{"compound": "V₁₅Mn", "space_group": "Cmmm", "method": "r2SCAN", "average volume per atom [Å³ per atom]": 13.1}
{"compound": "Ag₂AlGaSe₄", "space_group": "I4̄", "method": "r2SCAN0", "threshold energy for strong absorption (10 per micrometer) [eV]": 3.901, "R at 589 nm [%]": 18.35, "real part of the complex refractive index at 589 nm": 2.499, "extinction coefficient κ (λ = 589 nm)": 0.000, "real part of the complex refractive index at 193 nm": 2.781, "extinction coefficient κ (λ = 193 nm)": 1.395}
{"compound": "ordered Mg₀.₅Zn₀.₅Pd", "space_group": "Fm3̄m", "method": "r2SCAN", "average volume per atom [Å³ per atom]": 14.7}
{"compound": "K6AsBi", "space_group": "P-6m2", "method": "WC", "remark": "doubtful: the gap is so narrow that the bands may be crossed or inverted", "calculated lowest direct bandgap [eV]": 0.179}
{"compound": "TiPt₅P", "space_group": "P4/mmm", "system": "(001) in-plane biaxial strain of +3%", "method": "WC", "calculated bandgap [eV]": 0.00}
{"compound": "Pd5CuIn4", "space_group": "P4/mmm", "method": "PET-OMat-S (machine-learned potential)", "elastic stiffness c44 [GPa]": 48.58, "Voigt-Reuss-Hill Poisson ratio ν_VRH": 0.387}
{"compound": "Cd3HgSe4", "space_group": "Pm-3m", "method": "HSE06", "average volume per atom [Å³ per atom]": 23.1}
{"compound": "NbNi7", "space_group": "P-6m2", "method": "PET-OMat-S (machine-learned potential)", "K0 [GPa]": 203}
{"compound": "Ni₂Al₃", "space_group": "P3̄m1", "system": "using the Rh₂Al₃ cell parameters", "method": "r2SCAN", "K0 [GPa]": 82}
{"compound": "TaHf₇N₄", "space_group": "P3m1", "system": "using the TaNb₇N₄ cell parameters", "method": "PBEsol", "calculated bandgap [eV]": 0.00}
{"compound": "Ta2MoPd9", "space_group": "P4/mmm", "system": "+2.4% biaxial strain in the (001) plane", "method": "PBEsol", "density of states N(E) averaged over approximately EF ± 0.4 eV [states/eV per atom]": 0.896, "DOS spin polarization near EF [%]": 28.42, "maximum spin magnetic moment on a single atom [μB]": 2.233, "strain energy [meV per atom]": 13.14, "avg. in-plane stress (+ = tension) [GPa]": 5.596}
{"compound": "ordered Cu₂Te₀.₅Se₂.₅", "space_group": "I4/m", "method": "r2SCAN", "calculated bandgap [eV]": 0.00}
{"compound": "RaO₁₀", "space_group": "P4/mmm", "method": "rev-vdW-DF2", "formation energy [eV per atom]": -0.44}
{"compound": "NiPd₄In", "space_group": "Cmmm", "method": "r2SCAN", "calculated bandgap [eV]": 0.00}
{"compound": "CoGaAl₂", "space_group": "Cmcm", "method": "r2SCAN", "density of states N(E) averaged over approximately EF ± 0.2 eV [states/eV per atom]": 0.364, "modulus of rigidity (Hill average) [GPa]": 61.19, "E_VRH [GPa]": 157.2, "Voigt-Reuss-Hill Poisson ratio ν_VRH": 0.284, "polycrystalline longitudinal sound velocity [km/s]": 6.080, "polycrystalline transverse sound velocity [km/s]": 3.338}
{"compound": "Sc₆Ru₄FeCo", "space_group": "P4/mmm", "method": "optB88-vdW", "calculated bandgap [eV]": 0.00}
{"compound": "Rh₄AuMg₃", "space_group": "P4/mmm", "method": "BEEF-vdW", "average volume per atom [Å³ per atom]": 15.7}
{"compound": "Mg₂RhAl₃", "space_group": "R3̄m", "method": "HSE03", "calculated bandgap [eV]": 0.00}
{"compound": "CsAgAu2Se2", "space_group": "C2/m", "method": "PBEsol", "lowest optical phonon frequency at Γ (imaginary shown as negative) [cm-1]": 38.40}
{"compound": "Mg₅BeS₃Se₃", "space_group": "P3m1", "method": "r2SCAN", "average volume per atom [Å³ per atom]": 22.9}
{"compound": "epsilon-tellurium tetraiodide", "system": "(001) in-plane biaxial strain of -2.4%", "method": "r2SCAN+D4", "calculated lowest direct bandgap [eV]": 2.006}
{"compound": "SnZr₂S₃Se₃", "space_group": "R3", "method": "HSE06+D3(BJ)", "calculated bandgap [eV]": 0.93}
{"compound": "alpha-B", "space_group": "R-3m", "system": "+1.6% biaxial strain in the (11-20) plane", "method": "PBEsol", "calculated lowest direct bandgap [eV]": 1.702, "measured": "B (amorphous): smallest direct gap 2.08 eV (298 K, onset of direct absorption, tentative assignment, 0.37 um film, optical absorption)"}
{"compound": "HgCdZnSe₃", "space_group": "Imm2", "method": "HSE06", "calculated lowest direct bandgap [eV]": 1.094}
{"compound": "CrTi₅MoN₇", "space_group": "R3m", "method": "PET-OMat-S (machine-learned potential)", "elastic stiffness c44 [GPa]": 155.9, "Voigt-Reuss-Hill Poisson ratio ν_VRH": 0.292, "polycrystalline longitudinal sound velocity [km/s]": 8.638, "polycrystalline transverse sound velocity [km/s]": 4.678, "θD from elastic constants [K]": 732.4}
{"compound": "Sn₅S₂SeTe₂", "space_group": "R3̄m", "system": "at 6 gigapascals", "method": "r2SCAN", "a [Å]": 4.178, "cell parameter along the c axis [Å]": 50.45, "mass per unit volume [g/cm3]": 6.479, "nearest-neighbor distance averaged over all atoms [Å]": 2.908, "shortest Te–neighbor distance in the first coordination shell [Å]": 3.056, "longest Te bond length in the first coordination shell [Å]": 3.057}
{"compound": "ordered Si₀.₅Ge₀.₅", "space_group": "P6̄m2", "system": "(101̄0) in-plane biaxial strain of -0.75%", "method": "PBEsol", "lowest optical phonon frequency at Γ (imaginary shown as negative) [cm-1]": 58.50}
{"compound": "YSeCl", "space_group": "Pmmn", "method": "HSE06+D3", "average volume per atom [Å³ per atom]": 29.2}
{"compound": "Ti₂GaC", "space_group": "R3m", "method": "SOGGA11", "formation energy [eV per atom]": -0.87}
{"compound": "NbMo₃SSe₇", "space_group": "P3m1", "system": "(0001) in-plane biaxial strain of +1.6%", "method": "rVV10", "average volume per atom [Å³ per atom]": 21.9}
{"compound": "C₅H₁₀F₆N₂O₄Se₂", "space_group": "P2₁/c", "method": "rVV10", "K0 [GPa]": 10}
{"compound": "Pt₇Cu", "space_group": "Fm3̄m", "system": "uniaxially strained by +2% along [111]", "method": "PET-OMAD-S (machine-learned potential)", "average volume per atom [Å³ per atom]": 14.7, "measured": "unstrained Pt7Cu (Fm-3m): volume 14.77 Å³/atom (diffraction)"}